Calculated properties

According to TASK, a neutral Al(As) center in ordered Ga0.75Al0.25As0.5Sb0.5 [Cmm2] (32 atoms/cell) (remark: doubtful) has a net μ_spin per cell of 0.296 μ_B and a largest single-site spin moment (m_max) of 0.027 μ_B. According to PBEsol, Mo3Co [Pm-3n] has a D(E) averaged from about 0.4 eV below to about 0.4 eV above E_F of 1.133 states/eV per atom, a spin polarization near the Fermi level of -15.07 % and a largest single-site spin moment (m_max) of 0.923 μ_B. At the OFR2 level, a neutral v(Mo) center in VRuMo2O10 [P4] (28 atoms/cell) shows a D(E) averaged from about 0.4 eV below to about 0.4 eV above E_F of 0.176 states/eV per atom, a spin polarization near the Fermi level of 51.42 %, a net μ_spin per cell of 1.636 μ_B and a largest single-site spin moment (m_max) of 0.358 μ_B. According to WC, the (100) K2MgGeS4 surface [C2] (7.1 Å thick layer) has a calculated band gap of 2.88 eV. At the HSE06 level, the (001) surface of Ba4In2O [I41/amd] (22.8 Å film) (remark: doubtful: it includes the strain energy of another functional's geometry) shows a surface energy of 0.55 J m-2. At the GAM level, ScIn2S4 [C2/m] shows a D(E) averaged from about 0.4 eV below to about 0.4 eV above E_F of 0.478 states/eV per atom. At the TM level, a S(O) center (4-fold site) in KLaTi2O6 [C2/m] (1-in-18 replacement) (remark: doubtful: it includes the strain energy of another functional's geometry) shows an energy of substitution of 2.54 eV. At the r2SCAN level, MnRh6Al5 [Cmmm] shows a mean atomic volume of 13.3 Å3/atom. At the HSE06 level, a neutral V(O) center (4-fold site) in Sr2MgRhO6 [I4/m] (30 atoms/cell) (remark: not the ground state) shows a D(E) averaged from about 0.4 eV below to about 0.4 eV above E_F of 0.074 states/eV per atom, a spin polarization near the Fermi level of -99.16 %, a net μ_spin per cell of 7 μ_B and a largest single-site spin moment (m_max) of 1.246 μ_B. At the r2SCAN level, a Ge(Bi) center in bismuth indate (BiInO3) [R3c] (1-in-8 replacement) shows an energy of substitution of 1.07 eV. According to HSEsol+SOC, the (10-10) TaMo5 surface [P-3m1] (3.9 Å thick layer) has a work function Φ of 4.20 eV. At the LDA level, Zn2SnSiP4 [I-4] shows a calculated largest energy gap near the Fermi level of 1.182 eV and a calculated highest occupied to lowest unoccupied eigenvalue gap of 1.182 eV. According to MS1, a Nb(Zr) center in Hf2ZrIrAu2Al3 [Amm2] (1-in-4 replacement) (remark: doubtful: it includes the strain energy of another functional's geometry) has an energy of substitution of 1.19 eV. At the r2SCAN level, the (110) surface of RuNi4Al5 [P4/mmm] (8.2 Å film) shows a surface energy of 1.86 J m-2. At the r2SCAN level, the (100) Ta3Nb2Fe surface [Cmmm] (9.0 Å thick layer) shows a work function Φ of 4.56 eV. According to HSE06, Ta4Nb3N7 [P-6m2] has a calculated highest occupied to lowest unoccupied eigenvalue gap of 0.000 eV. At the LDA level, the (110) Cs5F4Cl surface [C2/m] (8.1 Å thick layer) (remark: doubtful: it includes the strain energy of another functional's geometry) shows a surface energy of 0.30 J m-2. At the HSE06 level, the (100) Ca2CdSbBi surface [Cmc21] (7.0 Å thick layer) shows an ionization potential (IP) of 4.24 eV. According to rVV10, Sb2SeS3 [Cm] (remark: doubtful) has a hole effective mass (harmonic mean over directions) of 0.300 mₑ. At the PBEsol level, a neutral V(Ta) center (next to 3 C and 3 N) in TaNbCN [P3m1] (vs. pure elements, 48 atoms/cell) shows a formation energy of 3.81 eV. At the r2SCAN level, NbVAl6 [P4/mmm] shows a lattice parameter a of 3.793 angstrom and a lattice parameter c of 8.408 angstrom. According to LDA, Ca2PtAl3 [R-3m] has a D(E) averaged from about 0.4 eV below to about 0.4 eV above E_F of 0.478 states/eV per atom. According to PBEsol, a neutral Hf vacancy in HfGe3O8 [P2/m] (48-atom cell) (remark: doubtful: the moment doesn't fit the electron count, so bands are partly filled on this k-mesh) has a net μ_spin per cell of 2.666 μ_B and a largest single-site spin moment (m_max) of 0.402 μ_B. According to r2SCAN, a neutral V(Ti) center in TiCo2Ni [P4/mmm] (32 atoms/cell) (remark: doubtful) has a mean outward displacement of first-shell atoms from the defect site of -0.069 angstrom and a largest host-atom relaxation distance of 0.102 angstrom. According to DD-RSH-CAM, a neutral S(i) center in Zn7S4Se3 [Cm] (28 atoms/cell) has a calculated largest energy gap near the Fermi level of 3.020 eV and a calculated highest occupied to lowest unoccupied eigenvalue gap of 3.020 eV. According to r2SCAN, RbHgSbSe3 [P21/c] has a mean atomic volume of 32.4 Å3/atom. Measurements on it find a volume of 30.79 Å³/atom (diffraction). At the LDA level, a neutral V(O) center (next to 1 Sn and 3 Zn) in ordered Mg0.5Zn1.5SnO4 [Imm2] (vs. pure elements, 28 atoms/cell) (remark: doubtful: it includes the strain energy of another functional's geometry) shows a formation energy of 4.49 eV. At the PBEsol level, a C(B) center (6-fold site) in IrB3 [P63/mmc] (1-in-54 replacement) shows a D(E) averaged from about 0.4 eV below to about 0.4 eV above E_F of 0.406 states/eV per atom. According to rSCAN, a neutral N(i) center in La4B2N5 [C2/m] (33 atoms/cell) has a D(E) averaged from about 0.4 eV below to about 0.4 eV above E_F of 0.112 states/eV per atom. At the SevenNet-l3i5 (machine-learned potential) level, Ti8C4NO3 [R-3m] shows a shear modulus (VRH average) of 109.2 GPa, a Young's modulus E in the Hill approximation of 279.9 GPa, a c11 of 369.9 GPa, a c12 of 151.5 GPa, a c13 of 130.1 GPa and a c33 of 360.8 GPa. According to r2SCAN, the (010) surface of TaIr5 [Cmmm] (17.4 Å film) has a calculated band gap of 0.00 eV. At the PBEsol+DMFT level, Co2PtNi9 [P-3m1] shows a largest persistent d-electron local moment in the paramagnet of 1.552 μ_B and a largest instantaneous d-shell magnetic moment of 1.854 μ_B.